| Compound | Space group | System | Method | Remark | Bulk modulus [GPa] | measured |
|---|---|---|---|---|---|---|
| tantalum phosphide | No. 109 | - | PET-MAD-S 1.6+D3(BJ) (machine-learned potential) | - | 181 | bulk modulus = 225 GPa (synchrotron XRD in a diamond anvil cell) |
| AgY2Ge2 | No. 127 | - | PET-OMat-S (machine-learned potential) | - | 79 | - |
| MgZn4O5 | No. 82 | - | MACE-MPA-0 (machine-learned potential) | - | 127 | - |
| Fe3Pt2Pd3 | P-4m2 | - | EAM (force field) | - | 215 | - |
| AuGaAsCl | I212121 | - | MACE-MPA-0 (machine-learned potential) | - | 23 | - |
| InAlP2 | No. 187 | - | MACE-MPA-0 (machine-learned potential) | - | 70 | - |
| MgScGaO4 | No. 74 | - | MACE-MPA-0 (machine-learned potential) | - | 155 | - |
| PtCu3 | No. 221 | - | MACE-MPA-0 (machine-learned potential) | - | 154 | - |
| Ga5PAs4 | No. 119 | - | PET-MAD-S 1.6 (machine-learned potential) | - | 65 | - |
| PdPt | P4/mmm | on the lattice of PdNi | PET-OMat-S (machine-learned potential) | - | 446 | - |
| fcc titanium | - | - | PBE | - | 107 | Ti (P63/mmc): bulk modulus = 107.3 GPa (300 K) |
| W2MoGe2Si4 | No. 8 | - | PET-OMAD-S (machine-learned potential) | - | 200 | - |
| tungsten | - | - | PBEsol | - | 324 | bulk modulus = 312 GPa |
| beryllium selenate | No. 82 | on the lattice of BeSO4 | PBEsol | - | 42 | - |
| chalcopyrite MgSnAs2 | No. 122 | - | PET-OMAD-S (machine-learned potential) | - | 49 | - |
| PbHfO3 | Pm-3m | on the lattice of PbTiO3 | PW91 | - | 303 | unstrained PbHfO3 (orthorhombic perovskite, Pbam): bulk modulus = 142 GPa |
| lithium aluminum disulfide | No. 156 | - | LDA | - | 49 | - |
| PbCaF4 | R-3m | - | PBEsol | - | 80 | - |
| Fe3RhN | No. 221 | - | PET-OMat-S (machine-learned potential) | - | 137 | - |
| In2Ga3P5 | No. 160 | - | PET-OMAD-S (machine-learned potential) | - | 71 | - |
| TiRhCu2Al8 | P422 | - | SevenNet-0 (machine-learned potential) | doubtful: it relaxed to a cell whose proportions differ from the given one's by over 8% | 102 | - |
| MnRh2Lu | No. 225 | - | PET-OMat-S (machine-learned potential) | - | 134 | - |
| Ba2TiRuO6 | P4/mmm | - | PBEsol | - | 184 | - |
| RuCoNiSi6 | I4mm | - | MACE-MPA-0 (machine-learned potential) | - | 173 | - |
| IrCuAl4 | No. 123 | - | PET-OMAD-S (machine-learned potential) | - | 118 | - |
| CZTS | No. 121 | - | vdW-DF-cx | - | 80 | Cu2ZnSnS4 (ordered kesterite, I-4): bulk modulus = 74 GPa (300 K, high-pressure powder XRD) |
| Fe3SnGe | No. 160 | - | MACE-MPA-0 (machine-learned potential) | - | 87 | - |
| Li2CS3 | No. 193 | - | MACE-MPA-0 (machine-learned potential) | - | 40 | - |
| PbSiGe2 | P3m1 | - | PET-OMAD-S (machine-learned potential) | - | 54 | - |
| Sn5Si3 | No. 215 | - | PBEsol | - | 55 | - |
| B20 osmium monosilicide | - | - | SevenNet-l3i5 (machine-learned potential) | - | 145 | - |
| Hg2ZnSSe2 | No. 8 | - | Stillinger-Weber (force field) | - | 62 | - |